Simulation summary

crystal, space group, system, theory, result, experiment
TaOs3, Pm-3m, -, r2SCAN, average volume per atom 14.9 Å³ per atom, -
MgTi2Ir, Fm-3m, lattice parameters set to MgSc2Ir values, HSE06, calculated energy band gap 0.00 eV, -
tetragonal YNbO4, I41/a, +1.6% isotropic strain within the (001) plane, r2SCAN-L, calculated energy band gap 3.88 eV, "unstrained YNbO4 (monoclinic fergusonite, C2/c): band gap = 4.55 eV (powder, UV-vis diffuse reflectance)"
VCu3, Pm-3m, -, HSE06, minimum optical phonon frequency ω_min at the Γ point (imaginary modes negative) 150.5 cm-1, -
MoHf2C3, P3m1, -, PET-OMat-S (machine-learned potential), G_VRH 39.43 GPa; E_VRH 109.9 GPa; C11 238.3 GPa; C12 151.9 GPa; C13 136.3 GPa; C33 225.7 GPa, -
Ti3TaRu4, P4/mmm, -, PET-OMat-S (machine-learned potential), average volume per atom 15.0 Å³ per atom, -
Rb2PdH6, Fm-3m, -, PBEsol, minimum optical phonon frequency ω_min at the Γ point (imaginary modes negative) 74.81 cm-1; average electronic part of the relative permittivity 2.849; static refractive index n(0) averaged over directions 1.688; signed birefringence (nε − nω) 0.000, -
Sr2LaAgF8, I4/mmm, -, r2SCAN, average volume per atom 16.1 Å³ per atom, -